First-principles data

## KC8 [Fddd]
DFT (r2SCAN) results
phonon-limited resistivity at 300 K: 10.5 μΩ cm
experimental value: resistivity = 9.09 μΩ cm (along a, 298 K, conductivity, stage 1 intercalated graphite)

## OsSb₂ [Pnnm]
hybrid DFT (HSE06) results
theoretical band gap: 0.82 eV
experimental value: optical gap = 0.21 eV (at 298 K, by diffuse reflectance)

## CaMg₅Ta₂O₂N₆ [P1]
DFT (r2SCAN) results
hydrostatic piezoelectric coefficient: 10.7 pC/N
largest piezoelectric shear coefficient: 65.4 pC/N
largest coupling of a shear thickness vibration: 22.8 %

## K2Se2 [P-62m]
r²SCAN+rVV10 results
density: 2.90 g/cm³
energy above competing phases: -19 meV/atom
cohesive energy: 2.92 eV/atom

## ZnAuSCl [Pmc2₁]
HSEsol results
theoretical least direct gap: 3.19 eV
theoretical band gap with spin-orbit coupling: 3.02 eV
density: 5.60 g/cm³
energy above competing phases: 39 meV/atom

## LiNbO₂ [P6₃/mmc], gap: G0W0, wavelength: 1550, thickness: 500
r²SCAN with independent particles and G0W0's gap results
spread of the onset of absorption between polarisations: 0.51 eV
absorption coefficient at 1550 nm: 0.00 per μm
limiting solar efficiency of a film 500 nm thick: 13.6 %
electronic permittivity by independent particles: 7.72

## MgPd₂Sn [Fm3̄m]
r²SCAN, from the optical spectrum results
plasma energy of the free electrons: 7.56 eV

## Hf(TeO₃)₂ [R3̄]
r²SCAN+rVV10 results
volume: 18.1 Å³ per atom

## chalcopyrite In₀.₅Al₀.₅As, donors: 5, acceptors: 5, bias: 0.3
HSE06 with spin-orbit coupling results
theoretical excess of its least direct gap over that gap: 0.00 eV
density-of-states mass of the n side's electrons: 0.12 mₑ

## NiGeO₃ [R3̄], (101̄7)-oriented surface
r²SCAN+U results
surface energy: 1.27 J/m²

## V₂P₃ [C2/m]
DFT (r2SCAN) results
shear modulus: 125 GPa
Young's modulus: 297 GPa

## NaMgScTeSe₂ [R3̄m]
DFT (r2SCAN) results
density: 4.02 g/cm³
energy above competing phases: 36 meV/atom
cohesive energy: 3.90 eV/atom